DFT results

formula & space group & system & measured & functional & remark & result \\
\hline
TiAl2 & Cmmm & +2.25% biaxial strain in the (100) plane, other dimensions held & - & optB86b-vdW & - & mean density of states in a window of roughly ±0.2 eV centred on E$_{F}$ 0.452 states/eV per atom \\
Ba$_{2}$LaO$_{6}$Ru & R$\bar{3}$ & [1$\bar{1}$00] axis strained uniaxially by -1.6% & - & PBEsol+DMFT & - & theoretical energy gap 1.27 eV \\
C$_{3}$GeSi & Imm2 & - & - & rMS-RPBEl & doubtful: it includes the strain energy of another functional's geometry & ΔH$_{f}$ 0.49 eV atom⁻¹ \\
TiBi2FeO6 & R-3 & +3% biaxial strain in the (0001) plane, other dimensions held & - & GGA-PBEsol & - & net magnetic moment μ 0.40 μB per atom \\
CdMgRh$_{8}$Sn$_{2}$Zn$_{4}$ & I4/mmm & using the MgCdRh$_{8}$Zn$_{4}$Ge$_{2}$ cell parameters & - & HISS & - & mean density of states in a window of roughly ±0.4 eV centred on E$_{F}$ 0.229 states/eV per atom \\
Al$_{2}$MnSi & I4/mmm & - & - & DFT-LDA & - & net magnetic moment μ 0.35 μB per atom \\
Cu$_{4}$Pd$_{5}$ & I4/mmm & (100) biaxial strain, ε = -2% & - & HSE & - & theoretical energy gap 0.00 eV \\
AgBaFSe & P4/nmm & - & - & DFT-LDA & - & ΔH$_{f}$ -2.13 eV atom⁻¹ \\
PbSnSTe & P21/m & - & - & GGA-PBEsol & - & ΔH$_{f}$ -0.40 eV atom⁻¹ \\
Co$_{2}$Mn$_{4}$Pd$_{3}$ & C2/m & - & - & GGA-PBEsol & - & mean atomic volume 13.0 Å³/atom \\
lead metatantalate & P4/mmm & - & - & MACE-MPA-0 (machine-learned potential) & - & ΔH$_{f}$ -2.68 eV atom⁻¹ \\
AuInS2 & P42/m & - & - & GGA-PBEsol & doubtful: it relaxed to a cell whose proportions differ from the given one's by over 8% & B$_{0}$ 9 GPa \\
La4NiO8 & Cmmm & - & - & GGA-PBEsol & - & mean atomic volume 13.4 Å³/atom \\
strontium aluminum niobate & P4/mmm & - & - & GGA-PBEsol & doubtful & average electron effective mass 0.40 m₀ \\
zinc blende mercury sulfide & - & - & formation enthalpy -53.6 kJ/mol (black, cubic) & vdW-DF3-opt1 & - & ΔH$_{f}$ -0.20 eV atom⁻¹ \\
C40 vanadium disilicide & P6$_{2}$22 & (11$\bar{2}$0) biaxial strain, ε = +0.5% & unstrained VSi2 (P6422): volume 12.82 Å³/atom (diffraction) & MS-B86bl & - & mean atomic volume 12.7 Å³/atom \\